Calculated properties

With DFT-HSE06, we obtain for alpha-cristobalite SiO2 (P41212) a calculated direct band gap of 7.633 eV. In the lab, SiO2 (P42/mnm) shows an optical gap of 8.75 eV (single crystal, 290 K, optical absorption threshold).

Calculations on A-type Y2O3 (P-3m1) ((11-20)-plane biaxial strain: +3%, cell clamped out of plane) with DFT-PBEsol yield a ΔE vs. the undeformed cell of 21.67 meV per atom and an average in-plane stress (tensile positive) of 8.470 GPa.

With DFT-PBEsol, we obtain for Mo9PtRuCu (P4mm) a density of 11.46 g cm⁻³, a mean nearest-neighbor separation of 2.732 angstrom, a cell parameter a of 3.912 angstrom, a lattice constant c of 11.58 angstrom and a mean bond length between the Ru site and its 12 nearest neighbours of 2.755 angstrom.

Calculations on Cd2AsI (R3m) (external pressure of 2 GPa) with PET-OMat-S (machine-learned potential) yield an average volume per atom of 32.6 Å³/atom.

Calculations on SnPb5Si2 (P3m1) with DFT-PBE yield a heat of formation of 0.32 eV/atom.

With DFT-PBEsol, we obtain for thortveitite-type In2Si2O7 a density of 4.981 g cm⁻³, a mean nearest-neighbor separation of 1.724 angstrom, a cell parameter a of 6.634 angstrom, a unit-cell edge length b of 8.660 angstrom, a lattice constant c of 4.731 angstrom and a lattice angle β of the conventional cell of 102.6 °. Measurements on it find a density of 5112 kg/m³, or 5.112 g/cm³ and a = 6.626, b = 8.604, c = 4.707 Å (single crystal, 300 K, single-crystal X-ray diffraction, on the paper's own axes).

Calculations on hexagonal La2O2S with MACE-MPA-0 (machine-learned potential) yield an average volume per atom of 19.9 Å³/atom. As measured, it has a volume of 19.70 Å³/atom (diffraction).

Calculations on a sheet of SnSSe (in-plane εxx = εyy = -1%) with CHGNet 0.3.0 (machine-learned potential) yield a softest optical mode frequency at q = 0 (negative if unstable) of 99.75 cm^-1.

With MACE-MPA-0 (machine-learned potential), we obtain for Bi3InO4Se2 (Amm2) an average volume per atom of 18.5 Å³/atom.

Calculations on ordered Mg0.2Zn0.8S (R3m) (external pressure of 16 GPa) with BLYP yield a me* of 0.20 m_0.

With DFT-PBE, we obtain for BeAu2 (I4/mmm) an average volume per atom of 14.6 Å³/atom.

Calculations on InAl2As3 (Imm2) with DFT-PBE yield an average volume per atom of 25.3 Å³/atom.

Calculations on TiBiFe2O6 (R3) with WC yield a net magnetic moment μ of 0.01 μ_B/atom.

Calculations on ordered Ga0.2Al0.8P (I-4m2) (biaxially strained by -1% in the (001) plane) with AM05 yield an average volume per atom of 20.4 Å³/atom.

With DFT-PBEsol, we obtain for LuTaO4 (P-4m2) a cell parameter a of 3.528 angstrom, a lattice constant c of 5.226 angstrom, a density of 10.72 g cm⁻³ and a mean nearest-neighbor separation of 2.067 angstrom. Experiment gives LuTaO4 (phase not stated) a density of 9.75 g/cm³.

Calculations on Sb2S3 (R-3m) with PBE+D3(BJ) yield an average volume per atom of 23.6 Å³/atom. As measured, Sb2S3 (Pnma) has a volume of 24.25 Å³/atom (diffraction).